Calculated properties

r2SCAN meta-GGA run on Ca3Mn2Ni7 [R3m] finished: largest atom-resolved magnetic moment = 3.69 Bohr magnetons, magnetisation μ0M = 0.65 T, absolute value of the spin polarization at EF = 40 %, FM stabilisation energy against the most favourable competing order = 25.9 meV per magnetic atom
r2SCAN meta-GGA run on Zn2Ru5Se10S2 [Pmn21] finished: bulk modulus K = 123 GPa
r2SCAN meta-GGA run on SrEuGe2 [Amm2] finished: average volume per atom = 27.6 Å^3/atom
r2SCAN meta-GGA run on ScCrF6 [Fm-3m] finished: formation energy = -3.68 eV/atom
HSE06 hybrid DFT run on Zr3Pt3Sb4 [I-43d] finished: computed min. direct gap = 1.38 eV
HISS run on MgIn2Po4 [I-4] finished: computed HISS band gap = 1.12 eV, computed Eg^dir − Eg (HISS) = 0.00 eV
r2SCAN meta-GGA run on AgPbF8 [P2/m] finished: average volume per atom = 14.3 Å^3/atom
HSE06 hybrid DFT run on ordered Na0.5Li0.5LuO2 [C2/c] finished: magnetic moment per atom = 0.00 μB/atom
r²SCAN+D4 run on VOF3 [P4_2nm] finished: theoretical density = 3.25 g/cc, decomposition energy (negative if stable) = -30 meV atom⁻¹; vs measured: VOF3 (phase not stated): density 2.459 g/cm³ (293 K, pycnometry)
r2SCAN meta-GGA run on Cr2F5 [P-1] finished: formation energy = -2.93 eV/atom
r²SCAN+rVV10 run on RbMnN2 [Fd-3m] finished: magnetic moment per atom = 0.00 μB/atom
r2SCAN meta-GGA run on Li2MoAl [P4/nmm] finished: modulus of rigidity = 24 GPa, Young's modulus (Y) = 56 GPa
r²SCAN+rVV10 run on AuInTe2 [Ibam] finished: magnetic moment per atom = 0.00 μB/atom
DFT (PBE) run on Re3P [I-42m] finished: average volume per atom = 14.2 Å^3/atom
r2SCAN meta-GGA run on RbNaTiO3 [Cmcm] finished: formation energy = -2.67 eV/atom
HSEsol run on RbAgTe [P4/nmm] finished: computed band gap = 1.54 eV
r²SCAN+D4 run on (SF2)(SO2F2) [Cmm2] finished: formation energy = -1.45 eV/atom
r²SCAN+D4 run on SbAsF8 [P1] finished: average volume per atom = 15.4 Å^3/atom; vs measured: SbAsF8 (P21/m): volume 15.48 Å³/atom (diffraction)
r²SCAN+U run on AgCoF3 [R-3] (remark: the magnetic order is undecided) finished: magnetic moment per atom = 0.60 μB/atom
r²SCAN+U run on RaCoO3 [P6_3/mmc] finished: theoretical density = 7.89 g/cc, decomposition energy (negative if stable) = -56 meV atom⁻¹
r2SCAN meta-GGA run on Sr2Ir3Ga [P6_3/mmc] finished: magnetic moment per atom = 0.00 μB/atom
r2SCAN meta-GGA run on TiNiAl [P-62m] finished: theoretical density = 5.33 g/cc, decomposition energy (negative if stable) = -4 meV atom⁻¹, cohesion energy = 4.89 eV/atom, density of states at the Fermi level = 0.52 per eV per atom
r2SCAN meta-GGA run on VMnB2 [Amm2] finished: theoretical density = 6.02 g/cc, decomposition energy (negative if stable) = 49 meV atom⁻¹, cohesion energy = 5.71 eV/atom, density of states at the Fermi level = 0.31 per eV per atom
r2SCAN meta-GGA run on Sr2RuP [P4/nmm] finished: magnetic moment per atom = 0.08 μB/atom